Calculated properties

phonons alone in r2SCAN, at 300 K run on Al2CoY in Cmcm finished: mean free path of electrons at 300 K in r2SCAN = 4.0 nm
r2SCAN meta-GGA run on Sr3B2O6 in R-3c finished: volume = 13.5 Å³/atom; vs experiment: volume = 13.48 Å³/atom (diffraction)
r2SCAN meta-GGA run on Rh2Y7Te2 in Imm2 finished: net magnetic moment = 0.00 μB/atom
the study of a defect in HSE06 (with r2SCAN+rVV10's lattice and size correction) run on ordered Mg0.125Cd0.875Te in F-43m, vanadium on the cadmium site finished: defect's donor level by HSE06, below the conduction-band bottom = 1.02 eV, defect's deepest level by HSE06, from the nearer band edge = 0.74 eV